## ordered Ga₀.₅Al₀.₅N [P4/mmm], (110)-oriented surface, 4.1 Å film
PBE+D3(BJ) results
theoretical E_g (direct): 2.091 eV

## CdI2-type magnesium bromide [P-3m1]
HSE results
theoretical E_g (direct): 5.584 eV
expt.: band gap = 8.2 eV

## Mg3P2 [Pn-3m], (111) surface, 3.5 Å film
PBE+D3 results
theoretical E_g (direct): 1.232 eV
expt.: bulk Mg3P2 (Ia-3): band gap = 1.6 eV (approximate value)

## LaSO [Cmce]
PBEsol+D3(BJ) results
theoretical E_g (direct): 1.956 eV

## rock-salt AgCl [Fm-3m], (110) surface, 3.8 Å film
HSE results
theoretical E_g (direct): 3.216 eV
expt.: bulk AgCl (Fm-3m): smallest direct gap = 5.15 eV (single crystal, direct transition at zone centre)

## SnGeSSe3 [Pm]
HSE results
theoretical E_g (direct): 0.978 eV

## zhangpeishanite (BaFCl), (100)-oriented surface, 4.4 Å film
GGA-PBE results
theoretical E_g (direct): 5.690 eV

## In₂CTe [R3m], (11-20)-oriented surface, 6.0 Å film
GGA-PBE results
theoretical E_g (direct): 0.346 eV

## ordered W₀.₅Mo₀.₅O₃ [Pmc2₁]
PBE0@PBE results
theoretical E_g (direct): 4.571 eV

## Ge₂Si [Imma]
r²SCAN+rVV10 results
theoretical E_g (direct): 0.585 eV

## ordered Hg₀.₅Zn₀.₅S [P6₃mc]
HSE results
theoretical E_g (direct): 1.427 eV

## chalcopyrite MgSnAs₂ [I-42d], (110)-oriented surface, 4.3 Å film
HSE06@PBE results
theoretical E_g (direct): 1.892 eV

## ordered Mg₀.₅Zn₀.₅O [P-6m2], (11-20)-oriented surface, 7.0 Å film
GLLB-SC results
theoretical E_g (direct): 4.359 eV
expt.: Mg0.5Zn0.5O (alloy, P63mc): band gap = 4.5 eV (film)

## BiSb5Te9 [Cm]
HSEsol results
theoretical E_g (direct): 0.382 eV

## Ge2N2O [Cmc21], (010) surface, 5.8 Å film
GGA-PBE results
theoretical E_g (direct): 1.425 eV

## Zn2CdS3 [Cmc21], (100) surface, 5.9 Å film
HSE06@PBE results
theoretical E_g (direct): 3.678 eV

## In2Al3P2As3 [R3m], (11-20) surface, 8.1 Å film
GGA-PBEsol results
theoretical E_g (direct): 1.470 eV

## Y₃Sc₂InN₆, (010) thin film, about 7 Å thick ({110} on the underlying tetragonal axes), with La for the outermost Y
HSE results
theoretical E_g (direct): 1.075 eV

## BaZn2P2 [I4/mmm], (101) surface, 7.6 Å film
GGA-PBEsol results
theoretical E_g (direct): 0.713 eV

## Ga5P2As3 [R3m], (11-20) surface, 8.0 Å film
GGA-PBE results
theoretical E_g (direct): 1.415 eV
expt.: bulk GaAs0.6P0.4 (alloy, F-43m): band gap = 1.91 eV (300 K)

## zincite (zinc oxide)
HSEsol results
theoretical E_g (direct): 2.403 eV
expt.: band gap = 3.2 eV (wurtzite)

## α-copper indium diselenide, (110)-oriented surface, 6.2 Å film
GGA-PBE results
theoretical E_g (direct): 0.953 eV
expt.: bulk CuInSe2 (chalcopyrite, I-42d): band gap = 1.02 eV

## α-quartz SiO2 [P3121], (0001) surface, 7.3 Å film
GGA-PBE results
theoretical E_g (direct): 3.536 eV
expt.: bulk SiO2 (P42/mnm): optical gap = 8.75 eV (single crystal, 290 K, optical absorption threshold)

## InGaO₃ [R-3], (0001)-oriented surface, 18.6 Å film
HSE06@PBE results
theoretical E_g (direct): 3.471 eV
expt.: bulk InGaO3 (β-Ga2O3 type, C2/m): band gap = 3.3 eV (approximate)

## barium selenite (BaSeO₃) [P2₁/m], (010)-oriented surface, 11.3 Å film
HSE06@PBE results
theoretical E_g (direct): 4.916 eV

## ordered AlP₀.₅As₀.₅ [P-4m2], (100)-oriented surface, 17.9 Å film
HSE results
theoretical E_g (direct): 2.077 eV

## chalcopyrite silver gallium selenide [I-42d], (110)-oriented surface, 4.2 Å film
HSE results
theoretical E_g (direct): 3.330 eV
expt.: bulk AgGaSe2 (I-42d): band gap = 1.8 eV

## ordered Hf₀.₇₅Ti₀.₂₅S₂ [P2/m]
HSE results
theoretical E_g (direct): 1.565 eV

## HfSnO₄ [Cmmm], (100)-oriented surface, 13.5 Å film
HSE06@PBE results
theoretical E_g (direct): 3.288 eV

## NaBiSSe [R3m], (11-20)-oriented surface, 6.1 Å film
HSE06@PBE results
theoretical E_g (direct): 1.282 eV

## NaSbTe₂ [P3m1], (11-20)-oriented surface, 7.8 Å film
HSE06@PBE results
remark: doubtful: the cells may differ in a second way, such as a distortion that only some of them made, so their differences needn't come from the stated change
theoretical E_g (direct): 1.498 eV
expt.: bulk NaSbTe2 (alloy, Fm-3m): band gap = 0.47 eV

## alpha-PbO2-type tin dioxide [Pbcn], (100)-oriented surface, 9.6 Å film
GGA-PBE results
theoretical E_g (direct): 1.128 eV
expt.: SnO2 (Pbcn): band gap = 3.79 eV (film, (100) face, optical transmittance)